Q: What does PBE give for a two-dimensional structure of TiZrPTe₂ (uniaxial strain ε_yy = +2.4%, y in-plane and ⊥ shortest lattice vector)?
A: The density of states within about 0.2 eV of the Fermi energy is 0.444 states/eV per atom, the ΔE vs. the undeformed cell is 4.366 meV atom⁻¹ and the 2D uniaxial stress σ (positive in tension) is 2.470 N/m.

Task: estimate the PBE+D3(BJ) result for VWSe₄ (P-6m2).
Answer: mass density 7.797 g/cm3, mean nearest-neighbour distance 2.507 Å, a-axis lattice constant 3.285 Å, lattice parameter c 12.55 Å and average V-site bond length (6 nearest neighbors) 2.478 Å

Task: estimate the PET-OMAD-S (machine-learned potential) result for Ti₂N₂O (Cc).
Answer: average volume per atom 10.2 Å3/atom

Q: What does r2SCAN give for TaAl (R-3m)?
A: The density of states within about 0.2 eV of the Fermi energy is 0.575 states/eV per atom.

Task: estimate the r2SCAN result for beta-LiAl (Fd-3m).
Answer: second-order elastic constant C44 60.71 GPa, Hill-averaged Poisson ratio 0.179, longitudinal wave velocity of the polycrystalline aggregate 7.660 km s⁻¹, polycrystalline transverse sound velocity 4.791 km s⁻¹ and elastic Debye temperature θ_D 622.9 K

Q: What does PBE+D3(BJ) give for 1T-HfS₂ (remark: without LO-TO splitting)?
A: The highest Γ-point phonon frequency is 333 cm⁻¹.
Measurements on it find a highest zone-centre phonon of 336 cm⁻¹ (single crystal, Raman scattering).

Task: estimate the PBE0@PBE result for ordered GaP₀.₇₅As₀.₂₅ (Amm2) (external pressure of 1.5 GPa).
Answer: computed energy gap 2.74 eV
As measured, GaP0.75As0.25 (alloy, F-43m) has a band gap of 2.12 eV (300 K, indirect, single-crystal epitaxial film, optical measurement).

Task: estimate the HSE06@PBE result for ordered Ge₀.₇₅Si₀.₂₅O₂ (C2/m) (-0.8% strain applied along the [001] axis).
Answer: computed energy gap 4.32 eV

Q: What does PBE give for Ru (Fm-3m)?
A: The mean nearest-neighbour distance is 2.692 Å, the a-axis lattice constant is 3.808 Å and the average Ru-site bond length (12 nearest neighbors) is 2.692 Å.

Task: estimate the LDA result for CuZn₃Sn₂ (Pmm2) (biaxial ε_∥ = +1%, (100) plane).
Answer: density of states within about 0.2 eV of the Fermi energy 0.292 states/eV per atom and average in-plane stress (tensile positive) 1.721 GPa

Task: estimate the PET-OMAD-S (machine-learned potential) result for GaSbP₆ (R3m) (biaxial ε_∥ = -1%, (0001) plane).
Answer: average volume per atom 18.7 Å3/atom

Task: estimate the PBE result for Fe2PtPd (Pmm2) (no spin).
Answer: density of states within about 0.4 eV of the Fermi energy 1.897 states/eV per atom

Q: What does HSE06 give for a two-dimensional structure of GeSSe (+2.4% in-plane uniaxial strain perpendicular to the shortest lattice vector, other dimensions fixed) (remark: doubtful)?
A: The CBM depth below vacuum is 5.56 eV.

Q: What does SCAN give for ordered Ta₀.₅Nb₀.₅Co₂ (F-43m) (spin-unpolarized)?
A: The density of states within about 0.2 eV of the Fermi energy is 1.420 states/eV per atom.

Q: What does LDA give for klockmannite CuSe (P63/mmc)?
A: The density of states within about 0.4 eV of the Fermi energy is 0.361 states/eV per atom.

Task: estimate the PBE+D3 result for PbZnTe₂ (P-4m2) (remark: doubtful: the gap is so narrow that the bands may be inverted).
Answer: m_e* 0.23 mₑ

Q: What does PBEsol give for a two-dimensional structure of TiSSe (uniaxial strain ε_yy = +1.5%, y in-plane and ⊥ shortest lattice vector)?
A: The density of states within about 0.2 eV of the Fermi energy is 0.251 states/eV per atom, the ΔE vs. the undeformed cell is 1.082 meV atom⁻¹ and the 2D uniaxial stress σ (positive in tension) is 0.914 N/m.

Task: estimate the PBEsol result for Pr₂CuO₄ (I4/mmm) (+1.2% shear, axes [100] and [001]).
Answer: magnetization M 0.50 μ_B/atom

Task: estimate the PBE result for V2Ru21B6 (Fm-3m).
Answer: a-axis lattice constant 11.27 Å

Q: What does r2SCAN give for HfWO₄ (P2₁) (+2.4% strain applied along the [100] axis)?
A: The a-axis lattice constant is 5.151 Å, the unit-cell parameter b is 4.969 Å, the lattice parameter c is 5.282 Å, the mass density is 10.74 g/cm3, the mean nearest-neighbour distance is 2.062 Å and the d_min(W–first shell) is 2.026 Å.

Task: estimate the r2SCAN result for MgCu2-type BaPt₂.
Answer: density of states within about 0.2 eV of the Fermi energy 0.469 states/eV per atom, Voigt–Reuss–Hill shear modulus 40.53 GPa, Hill-averaged Young's modulus 108.6 GPa, second-order elastic constant C11 160.7 GPa, second-order elastic constant C12 88.66 GPa and second-order elastic constant C44 43.86 GPa

Q: What does PBE give for MnFe₂Ni₃ (Pmma) (-1.5% strain applied along the [001] axis)?
A: The distance from manganese to the furthest atom in its first coordination sphere is 2.571 Å and the average strain perpendicular to the loading direction is 1.534 %.

Q: What does optB88-vdW give for Cr2CoGa (Fm-3m) (at 6 GPa)?
A: The density of states within about 0.2 eV of the Fermi energy is 1.133 states/eV per atom, the mean magnitude of the group velocity on the Fermi surface is 1.879 10⁵ m/s, the spin polarization ratio near the Fermi energy is 48.04 % and the largest local magnetic moment (spin contribution) is 2.135 Bohr magnetons.

Q: What does PBE+D3(BJ) give for CuAlCl₂Br₂ (Cm) (-2% strain applied along the [010] axis)?
A: The distance from chlorine to the furthest atom in its first coordination sphere is 2.357 Å and the average strain perpendicular to the loading direction is 0.466 %.

Q: What does PBEsol give for Mn₂NF₂Cl (Pmmm) (remark: not the ground state)?
A: The magnetization M is 1.05 μ_B/atom.

Q: What does PBEsol+D3(BJ) give for cubic CsO4Cl (F-43m) (remark: without LO-TO splitting)?
A: The highest Γ-point phonon frequency is 1037 cm⁻¹.

Q: What does LDA give for SrTiO₃ (P4mm)?
A: The average volume per atom is 11.5 Å3/atom.
Measurements on SrTiO3 (Pm-3m) find a volume of 11.91 Å³/atom (diffraction).

Task: estimate the r²SCAN+D3(BJ) result for Au₂ZnSiSe₄ (I-4) (remark: doubtful: it includes the strain energy of another functional's geometry).
Answer: ΔE_f -0.28 eV atom⁻¹

Task: estimate the PBE result for AgHF₂ (R-3m).
Answer: average high-frequency dielectric constant 2.437

Q: What does LDA give for NaGdS₂ (R-3m)?
A: The magnetization M is 1.75 μ_B/atom.
Experiment gives it a saturation moment per atom of 1.8 μB (powder, 0.5 K, SQUID magnetometry).

Task: estimate the r2SCAN result for ordered Sc₀.₅In₀.₅N (P3m1) (biaxial ε_∥ = -0.75%, (0001) plane).
Answer: computed smallest direct gap 1.814 eV

Task: estimate the PBEsol result for Pb₂SbF (P4/mmm).
Answer: elastic Debye temperature θ_D 177.2 K